PBE0@PBE gives MgCdSe₂(110) surface (space group I4̄2d) (4.2 Å thick film) a calculated min. direct gap of 4.028 eV.
LDA gives cadmium telluride(110) surface (11.7 Å thick film) a calculated min. direct gap of 1.061 eV. In the lab, bulk CdTe (F-43m) shows a band gap of 1.45 eV (298 K).
r2SCAN predicts that BaSnS₂(010) surface (space group P2₁/c) (18.0 Å thick film) has a calculated min. direct gap of 2.134 eV. Experimentally, bulk BaSnS2 (monoclinic, P21/c) has a band gap of 2.4 eV.
HSE06@PBE predicts that GeSi₅(100) surface (space group I4̄m2) (7.8-Å-thick slab passivated with hydrogen) has a calculated min. direct gap of 1.901 eV.
PBEsol predicts that ScInAl₂O₆(101̄0) surface (space group P3̄m1) (5.6 Å thick film) has a calculated min. direct gap of 2.384 eV.
PBE predicts that Sr₂SeS (space group P4/mmm) has a calculated min. direct gap of 2.361 eV.
LDA predicts that a sheet of InGaS2 (space group P63mc) (2 layers) has a calculated min. direct gap of 1.326 eV.
HSE06 predicts that Pb3Se2Te (space group P21/m) has a calculated min. direct gap of 0.863 eV.
HSE06+D3(BJ) predicts that Ga₃AlAs₄(112̄0) surface (space group P3m1) (4.0 Å thick film) has a calculated min. direct gap of 2.538 eV. In experiments on Ga0.75Al0.25As (alloy, F-43m), the band gap is 1.81 eV (film, 300 K, direct, reflectivity).
HSE06+D3(BJ) predicts that wurtzite indium arsenide(101̄0) surface (space group P6₃mc) (11.2 Å thick film) has a calculated min. direct gap of 1.201 eV. Experiment gives InAs (wurtzite, P63mc) a band gap of 0.48 eV (nanostructure, 10 K, polarized photocurrent spectroscopy).
LDA gives AlSc₂N₃ (space group I4/mmm) (remark: doubtful: the gap is so narrow that the bands may be crossed or inverted) a calculated min. direct gap of 0.263 eV.
HSE06 gives In₅P₃As₂(100) surface (space group I4̄m2) (8.4 Å thick film) a calculated min. direct gap of 1.798 eV. In experiments on In5P3As2 (alloy, F-43m), the band gap is 0.93 eV (film, 4 K, photoluminescence).
PBEsol predicts that β-NaFeO2-type zinc germanium nitride(100) surface (8.3 Å thick film) has a calculated min. direct gap of 1.181 eV. Measurements on bulk ZnGeN2 (Pna21) find a band gap of 3.2 eV.
vdW-DF2 predicts that silicon diphosphide (space group Pbam) has a calculated min. direct gap of 0.911 eV. Measurements on it find an optical gap of 1.89 eV (300 K, optical absorption).
PBEsol gives Ga₂AlP₃(112̄0) surface (space group P3m1) (7.8 Å thick film) a calculated min. direct gap of 1.532 eV.
HSE06@PBE predicts that antifluorite lithium sulfide(111) surface (16.4 Å thick film) has a calculated min. direct gap of 4.401 eV.